Calculated properties

| compound | symmetry | system | functional | remark | result | observed |
|---|---|---|---|---|---|---|
| ordered In0.2Ga0.6Al0.2P | No. 44 | - | SevenNet-0 (machine-learned potential) | - | lowest q = 0 optical phonon frequency ν_opt (minus sign if imaginary) 57.04 1/cm | - |
| Pb6S5Se | No. 12 | - | PBEsol | - | minimum distance from S to its nearest neighbors 2.933 Å; d_max from S to its first coordination shell 2.978 Å | - |
| ordered TlCl0.5I0.5 | - | sheet, +3% equibiaxial in-plane strain | rSCAN | - | strain-induced change in total energy 7.528 meV/atom; avg. in-plane σ2D (tension > 0) 0.684 N/m | - |
| ordered Hf0.75Zr0.25S2 | No. 12 | +3% uniaxial deformation along [001] | GLLB-SC | - | me* 0.64 m_e | - |
| Al4B4N5As3 | P3m1 | - | PBE | - | E_form -0.32 eV/atom | - |
| ordered TiSi0.5Ge0.5 | No. 10 | -1.2% uniaxial deformation along [100] | PBE | without LO-TO splitting | highest optical phonon frequency at Γ 340 1/cm | - |
| Ta4Co7Cu | C2/m | - | MACE-MPA-0 (machine-learned potential) | - | atomic volume 12.8 A^3/atom | - |
| A15 V3Si | Pm-3n | +1% biaxial strain in the (111) plane, other dimensions held | PBEsol | without LO-TO splitting | highest optical phonon frequency at Γ 341 1/cm | - |
| tetragonal NbLaO4 | - | (001) plane strained biaxially by -1% | PET-OMAD-S (machine-learned potential) | - | atomic volume 14.1 A^3/atom | unstrained NbLaO4 (C2/c): volume = 13.95 Å³/atom (diffraction) |
| CuLaS2 | No. 14 | +2% uniaxial deformation along [010] | PBEsol | - | d_max from La to its first coordination shell 3.493 Å; average strain perpendicular to the loading direction -0.669 % | - |
| TaNb2N3 | P-3m1 | - | PBE | doubtful: it includes the strain energy of another functional's geometry | E_form -0.94 eV/atom | - |
| CoWB | No. 62 | - | PBE | - | largest atomic spin magnetic moment 0.000 Bohr magnetons | - |
| WNbS3Se | No. 12 | - | PBE+D3(BJ) | - | minimum distance from Se to its nearest neighbors 2.545 Å; d_max from Se to its first coordination shell 2.573 Å | - |
| Al7P3As4 | No. 5 | - | PBE | - | minimum distance from As to its nearest neighbors 2.470 Å; d_max from As to its first coordination shell 2.479 Å | - |
| Ni-diopside (NiCaSi2O6) | - | - | PBE | - | minimum distance from Si to its nearest neighbors 1.608 Å; d_max from Si to its first coordination shell 1.698 Å | - |
| Nb2TaS6 | - | sheet | PBEsol | - | work function 5.42 eV | - |
| fluorite-type LaH2 | No. 225 | - | optB88-vdW | - | elastic stiffness constant C44 49.26 GPa; ν (Hill average) 0.287; polycrystalline longitudinal sound velocity 4.739 km/s; transverse elastic wave velocity in the polycrystal 2.589 km/s; Debye temperature (elastic) 348.3 K | Debye temperature = 243 K |
| MoWCrC2 | No. 160 | - | PBE | - | density 10.75 g/cm3; mean NN distance 2.063 Å; unit-cell parameter a 2.984 Å; c lattice constant 21.38 Å; mean Cr-site bond distance (CN = 3) 1.941 Å | - |
| SrN2 | No. 139 | - | r²SCAN | - | atomic volume 15.2 A^3/atom | - |
| CsCl-type CsBr | - | - | WC | - | calculated bandgap 4.44 eV | band gap = 7.3 eV |
| PdCs2C2 | No. 164 | at a pressure of 2 GPa | HSE06@PBE | - | calculated bandgap 2.75 eV | - |
| FeNi | No. 166 | (0001) plane strained biaxially by +1.6% | EAM (force field) | - | atomic volume 10.9 A^3/atom | unstrained FeNi (P4/mmm): volume = 11.49 Å³/atom (diffraction) |
| Sc3Mn3B | Fd-3m | - | PBE | - | largest atomic spin magnetic moment 2.770 Bohr magnetons | - |
| AlLuO3 | No. 12 | - | PBE | - | calculated minimum direct band gap 4.183 eV | - |
| GeTe | - | sheet | HSE06@PBE | - | calculated bandgap 0.87 eV | - |
| RuTiBa2O6 | No. 123 | (100) plane strained biaxially by +1.5% | LDA | doubtful | magnetic moment 0.00 Bohr magnetons per atom | - |
| SnMnLa2O6 | No. 12 | -1% uniaxial deformation along [100] | PET-OMat-S (machine-learned potential) | - | strain-induced change in total energy 0.594 meV/atom; σ_uniaxial (tensile > 0) -1.368 GPa | - |
| Na2Te | No. 225 | +1.6% uniaxial deformation along [111] | GW (G0W0 from PBE) | - | calculated minimum direct band gap 3.309 eV | - |
| ordered Ga0.75Al0.25P0.75As0.25 | No. 38 | -2.4% uniaxial deformation along [100] | PBE | - | unit-cell parameter a 3.841 Å; b-axis length 7.875 Å; c lattice constant 11.23 Å; density 3.949 g/cm3; mean NN distance 2.384 Å; minimum distance from P to its nearest neighbors 2.373 Å | - |
| Nb4Ta3N7 | No. 12 | at a pressure of 1.5 GPa | LDA | - | density of electronic states g(E) within roughly 0.4 eV on either side of the Fermi level 0.379 states/eV per atom | - |
| VCoN2Cl2 | No. 187 | - | rev-vdW-DF2 | - | atomic volume 15.2 A^3/atom | - |
| SnZnPSb | No. 25 | - | MACE-MPA-0 (machine-learned potential) | without LO-TO splitting | highest optical phonon frequency at Γ 285 1/cm | - |